Simulation summary

ordered ZnS$_{0.75}$Se$_{0.25}$ [No. 156], +1% uniaxial strain along [0001] by PBE => directional harmonic mean hole mass ⟨1/m$_{h}$*⟩⁻¹ 0.382 mₑ
MgCdIn4O8 [F-43m], -2% uniaxial strain along [110] by PBEsol (remark: doubtful) => directional harmonic mean hole mass ⟨1/m$_{h}$*⟩⁻¹ 3.175 mₑ
HfSnSi2O8 [I-4m2], on the lattice of HfGeSi2O8 by PBE => mean nearest-neighbour distance 1.705 Å, average distance from the Sn site to its 8 nearest neighbors 2.170 Å
CrAu$_{2}$F$_{6}$ [No. 136] by PBE+U => net spin moment 0.2 μ_B/atom
WMoO6 [P4cc], +2% biaxial strain in the (110) plane, other dimensions held by PBEsol => mean nearest-neighbour distance 1.809 Å, shortest center-to-vertex distance in the O coordination polyhedron 1.708 Å, first-shell O bond distance (max.) 1.918 Å
SnPbSSe [No. 38], -2% uniaxial strain along [100] by r2SCAN+rVV10 => atomic volume 26 A^3/atom
Ni$_{2}$Co$_{5}$Fe$_{7}$ [No. 10] by PET-OMat-S (machine-learned potential) => heat of formation 0.0 eV atom⁻¹
In$_{8}$TeS$_{3}$Se$_{4}$ [No. 156] by SevenNet-0+D3(BJ) (machine-learned potential) => heat of formation -0.5 eV atom⁻¹
tetragonal YC2 [I4/mmm] by r2SCAN => calculated bandgap energy 0.0 eV; vs lab value: band gap = 0 eV (CaC2 type (C11a), body-centred tetragonal, a metal, no gap)
ordered Hf$_{0.5}$Zr$_{0.5}$O$_{2}$ [No. 115] by PBE (remark: without LO-TO splitting) => highest Γ-point phonon frequency 647 cm-1
MoGeSi [No. 65], +1.2% uniaxial strain along [001] by PET-MAD-S 1.6 (machine-learned potential) => ΔE vs. the undeformed cell 2.356 meV/atom, uniaxial stress (+ tensile, − compressive) 4.624 GPa
ZnAg$_{2}$GeS$_{4}$ [No. 82], +1.5% biaxial strain in the (001) plane by LDA => ε$_{zz}$ (z normal to the (001) plane) -2.265 %
ordered PbS$_{0.5}$Se$_{0.5}$ [No. 25] by PBE => heat of formation -0.5 eV atom⁻¹
ordered In$_{0.5}$Ga$_{0.5}$Se [No. 108] by rev-vdW-DF2 => density ρ 5.492 g/cm³, mean nearest-neighbour distance 2.591 Å, lattice parameter a 8.213 Å, lattice parameter c 6.141 Å, minimum distance from Ga to any other atom 2.431 Å
Al$_{3}$Ga$_{2}$In$_{3}$P$_{8}$ [No. 8], +1.5% biaxial strain in the (001) plane, other dimensions held by PBEsol => directional harmonic mean hole mass ⟨1/m$_{h}$*⟩⁻¹ 0.227 mₑ, ΔE vs. the undeformed cell 5.464 meV/atom, mean in-plane normal stress in the tension-positive convention 2.631 GPa
TaP [No. 109] by PET-MAD-S 1.6+D3(BJ) (machine-learned potential) => polycrystalline shear modulus in the Voigt-Reuss-Hill approximation 104.0 GPa, Hill-averaged Young's modulus 261.7 GPa, elastic stiffness coefficient c$_{11}$ 315.0 GPa, elastic stiffness coefficient c$_{12}$ 134.6 GPa, elastic stiffness coefficient c$_{13}$ 120.0 GPa, elastic stiffness coefficient c$_{33}$ 257.9 GPa
Hf$_{3}$CN$_{2}$ [No. 11] by r2SCAN => calculated bandgap energy 0.0 eV
LaAgCs$_{2}$Cl$_{6}$ [No. 225] by RPBE => bulk modulus K 21 GPa
AlGaInP$_{3}$ [No. 44], +2% biaxial strain in the (001) plane by PBEsol => directional harmonic mean hole mass ⟨1/m$_{h}$*⟩⁻¹ 0.237 mₑ, ΔE vs. the undeformed cell 5.922 meV/atom, mean in-plane normal stress in the tension-positive convention 2.166 GPa
B1 AlN by LDA => calculated minimum vertical band gap 5.636 eV; vs lab value: AlN (F-43m): smallest direct gap = 5.93 eV (film, spectroscopic ellipsometry)
NbP [No. 225] by r2SCAN => density of states within about 0.2 eV of the Fermi energy 0.721 states/eV per atom
MgAl [P4/mmm] by rSCAN => calculated bandgap energy 0.0 eV; vs lab value: MgAl (phase not stated): band gap = 0 eV (metallic, no gap)
CaCuV4O12 [P-1], -0.75% biaxial strain in the (001) plane by PET-OMat-S (machine-learned potential) => atomic volume 14 A^3/atom
VHf$_{2}$N$_{3}$ [No. 139] by PET-OMat-S (machine-learned potential) => elastic stiffness coefficient c$_{44}$ 85.81 GPa, Poisson's ratio ν$_{H}$ in the Hill approximation 0.276, v$_{L}$ (polycrystal) 6.079 km s⁻¹, polycrystalline shear wave velocity 3.382 km s⁻¹, Debye characteristic temperature from elastic data 504.7 K
Ga$_{7}$N$_{2}$P$_{5}$ [No. 160], +0.5% biaxial strain in the (0001) plane by PBEsol => atomic volume 18 A^3/atom
α-Ga, +0.5% biaxial strain in the (100) plane by SevenNet-0 (machine-learned potential) (remark: doubtful: it relaxed to a cell whose proportions differ from the given one's by over 8%) => ΔE vs. the undeformed cell 0.078 meV/atom, mean in-plane normal stress in the tension-positive convention 0.137 GPa
ordered FeHg$_{0.5}$Cd$_{0.5}$ [No. 225] by PBEsol (remark: not the ground state) => density of states within about 0.2 eV of the Fermi energy 1.910 states/eV per atom, average v$_{F}$ 1.398 10⁵ m/s, maximum local spin moment 2.653 μ_B
Fe$_{4}$Mn$_{3}$TmO$_{12}$ [No. 71] by PBE+U => lattice parameter a 7.496 Å, b lattice parameter 7.505 Å, lattice parameter c 7.519 Å
3R-MoSSe [No. 160] by r2SCAN+rVV10 (remark: doubtful: it includes the strain energy of another functional's geometry) => heat of formation -0.9 eV atom⁻¹
InScO$_{3}$ [No. 155], -1% biaxial strain in the (0001) plane by revPBE => average electron effective mass 0.37 mₑ
Fe$_{3}$Sc$_{2}$Si [No. 194] by PBE => net spin moment 0.0 μ_B/atom
SnGeSi [No. 156] by LDA => density of states within about 0.2 eV of the Fermi energy 0.033 states/eV per atom